Calculated properties

crystal	space group	theory	result	observed
LaO6RuSr2	C2/m	DFT (r2SCAN)	largest spin moment within a sphere 1.63 μB	-
CoCuF6Zn	C2/c	r²SCAN+U	volume 11.4 Å³/atom	-
CaDyF6Na	P3	r²SCAN shifted to the HSE06 gap	refractive index at 589 nm (across c) 1.50; refractive index at 589 nm (along c) 1.51	-
Al4CaIr	Pmma	DFT (r2SCAN)	resistivity times mean free path along worst axis 31.6 ×10⁻¹⁶ Ω m²	-
CoIn2Te4	I-42m	r²SCAN+rVV10	mean Bader basin volume (Co) 16.6 Å³; mean Bader basin volume (In) 24.4 Å³; mean Bader basin volume (Te) 41.6 Å³	-
ScZn5	P6/mmm	DFT (r2SCAN)	reflectance (450 nm) 50 %; reflectance (550 nm) 52 %; reflectance (633 nm) 51 %; reflectance (650 nm) 51 %	-
GaAl2N3	Cc	r²SCAN shifted to the HSE06 gap	refractive index at long wavelengths 2.08; electronic permittivity 4.32; refractive index at 589 nm 2.12; birefringence at long wavelengths 0.005; birefringence at 589 nm 0.005; Abbe number 37	GaAl2N3 (alloy, P63mc): refractive index 2.176 (film, in the basal plane, prism coupling at 632.8 nm)
GaNi6Si	P4/mmm	DFT (r2SCAN)	calculated band gap 0.00 eV	-
BaIn4Pd2Y	Amm2	DFT (r2SCAN)	mean Bader charge (Ba) 1.14 e; mean Bader charge (Y) 1.65 e; mean Bader charge (Pd) -1.11 e; mean Bader charge (In) -0.14 e	-
antiperovskite InNNd3	Pm-3m	DFT (r2SCAN)	permittivity at 633 nm (ε1) 3.5; permittivity at 633 nm (ε2) 33	-
Ca2Cu2LaSi4Zn2	Immm	DFT (r2SCAN)	interband ε2 (0.5 eV) 37; interband ε2 (0.75 eV) 35; interband ε2 (1 eV) 24; interband ε2 (1.25 eV) 18; interband ε2 (1.5 eV) 12; interband ε2 (2 eV) 12	-
CCaO3	P-1	DFT (r2SCAN)	gap slope with pressure -3.8 meV/GPa; calculated gap slope with log volume 0.21 eV; calculated least direct gap slope with log volume 0.07 eV; hydrostatic bulk modulus 55.3 GPa	CCaO3 (calcite, R-3c): bulk modulus 73.2 GPa
PdAgAu	C2	DFT (r2SCAN)	shear modulus 40.9 GPa; Young's modulus 112 GPa; Poisson ratio 0.37; density 13.8 g/cm³; hydrostatic bulk modulus 146 GPa; universal anisotropy index 1.1	-
SnSi2O6	C2/c	DFT (r2SCAN)	electron density of states mass 0.50 m_e; effective density of conduction states at 300 K 8.8e+18 per cm³; distance to the next conduction band 2.06 eV; hole mass 4.8 m_e; hole density of states mass 8.9 m_e; effective density of valence states at 300 K 6.7e+20 per cm³	-
CaGa2Ge2	P-3m1	DFT (r2SCAN)	mean Bader charge (Ca) 1.40 e; mean Bader charge (Ga) 0.32 e; mean Bader charge (Ge) -1.02 e	-
LaMg2Ga6	Immm	DFT (r2SCAN)	elastic constant (C44) 24.5 GPa; elastic constant (C55) 24.9 GPa; elastic constant (C66) 44.0 GPa	-
Al3AuHf3NiRh	P-6	DFT (r2SCAN)	calculated band gap 0.00 eV	-
Mn5SnCl12	C2/m	r²SCAN+U+rVV10	electron mass (along b) 1.4 m_e; electron mass (along a) 1.4 m_e	-
Y4AgTe2Se	P2/m	r²SCAN+rVV10	reflectance (450 nm) 26 %; reflectance (550 nm) 32 %; reflectance (633 nm) 36 %; reflectance (650 nm) 37 %	-
Sc5Co4In	P4/mmm	DFT (r2SCAN)	resistivity times mean free path along worst axis 37.0 ×10⁻¹⁶ Ω m²; spin polarisation of current 72 %	-
La2YMgCo	P4/mmm	DFT (r2SCAN)	electrons per atom (filled shells, La 5d) 2.5; band centre from the Fermi level (filled shells, La 5d) -1.65 eV; electrons per atom (filled shells, La 4f) 0.2; band centre from the Fermi level (filled shells, La 4f) -1.32 eV; electrons per atom (filled shells, Y 4d) 1.9; band centre from the Fermi level (filled shells, Y 4d) -1.28 eV	-
O3SiSr	R-3c	DFT (r2SCAN)	mean Bader basin volume (Sr) 17.9 Å³; mean Bader basin volume (Si) 2.9 Å³; mean Bader basin volume (O) 17.7 Å³	-
LaAuGe3	Cmcm	DFT (r2SCAN)	calculated band gap 0.00 eV	-
Dy5Mo2O12	C2	r²SCAN+U shifted to the HSE06 gap	refractive index at long wavelengths 2.21; electronic permittivity 4.90; refractive index at 589 nm 2.47; birefringence at long wavelengths 0.221; birefringence at 589 nm 0.713; onset of direct absorption at 1 per μm 1.73 eV	-
AgCrS4Ta	Imma	DFT (r2SCAN)	volume 19.7 Å³/atom	-
Cl8Li2PaSn	P-1	r²SCAN+rVV10	nearest neighbours (Li–Cl) 2.33 Å; nearest neighbours (Pa–Cl) 2.62 Å; nearest neighbours (Sn–Cl) 2.76 Å	-
F5FeGa	Immm	r²SCAN+U	electrons per atom (filled shells, F 2p) 5.6; band centre from the valence band top (filled shells, F 2p) -4.79 eV	-
Ba2Ga2O5	Imma	DFT (r2SCAN)	gap slope with pressure 46.8 meV/GPa; calculated gap slope with log volume -5.44 eV; calculated least direct gap slope with log volume -5.44 eV; hydrostatic bulk modulus 116 GPa	-
Cu2Pd5Pt5	C2/m	DFT (r2SCAN)	states at the Fermi level per eV per atom of its element (Pd 4d) 1.23; states at the Fermi level per eV per atom of its element (Pt 5d) 1.49; states at the Fermi level per eV per atom of its element (Cu 3d) 0.34	-
Au2CuPd2	C2/m	DFT (r2SCAN)	elastic constant (C46) 14.2 GPa	-
Ga6Ir7Y4	Im-3m	DFT (r2SCAN)	reflectance (450 nm) 49 %; reflectance (550 nm) 45 %; reflectance (633 nm) 43 %; reflectance (650 nm) 43 %	-
AgIn5Sr6	Cmmm	DFT (r2SCAN)	unscreened plasma energy of free electrons 4.11 eV; least unscreened plasma energy over polarisations 3.99 eV; lowest plasmon 9.99 eV; plasmonic quality −ε1/ε2 at 633 nm 0.56; sunlight absorbed by an opaque piece 35 %; daylight through a 10 nm film 37 %	-